Simulation summary

crystal, symmetry, case, functional, remark, CBM effective mass [m0], measured
tetragonal Al3AsSb2, "I-4m2, no. 119", -, AM05, -, 0.12, -
AgInW2O8, I-4, -, DFT (PBE), -, 0.78, -
tetragonal H2S, "P42nm, no. 102", -, rSCAN, -, 0.37, -
CuAu-ordered GaInP2, -, -, DFT (LDA), -, 0.08, "GaInP2 (alloy, F-43m): electron mass = 0.092 m_e (film, optically detected cyclotron resonance)"
orthorhombic HfMgO6Sc2, "Imm2, no. 44", -, DFT (PBEsol), -, 0.79, -
monoclinic I4SSb4Se3, "Pm, no. 6", -, DFT (LDA), -, 0.30, -
orthorhombic GeO8Si2Sn, "Immm, no. 71", at 6 GPa, DFT (PBEsol), -, 0.32, -
trigonal Cl6PbSi, "P312, no. 149", +2.25% shear strain between [11-20] and [0001], PBE+D3(BJ), -, 1.32, -
hexagonal AsBr2PbSc, "P-6m2, no. 187", -, rVV10, -, 0.32, -
tetragonal perovskite KNbO3, -, "-2.25% uniaxial strain along [110], other dimensions held", DFT (r2SCAN), doubtful, 0.43, -
rhombohedral CdTe2Zn, "R3m, no. 160", -3.6% biaxial strain in the (0001) plane, WC, -, 0.05, -
rhombohedral AlO3Sc, "R3c, no. 161", +3% biaxial strain in the (0001) plane, GLLB-SC, doubtful, 0.97, -
tetragonal Cl5KSn2, "I4/mcm, no. 140", at 4 GPa, DFT (PBE), -, 0.46, -
trigonal Mo2O6W, "P3m1, no. 156", -, rev-vdW-DF2, -, 0.65, -
cubic Li2NbO6Ta, "Fm-3m, no. 225", -, DFT (r2SCAN), doubtful, 0.43, -
rhombohedral S3SiZn, "R3c, no. 161", -, DFT (PBE), -, 0.15, -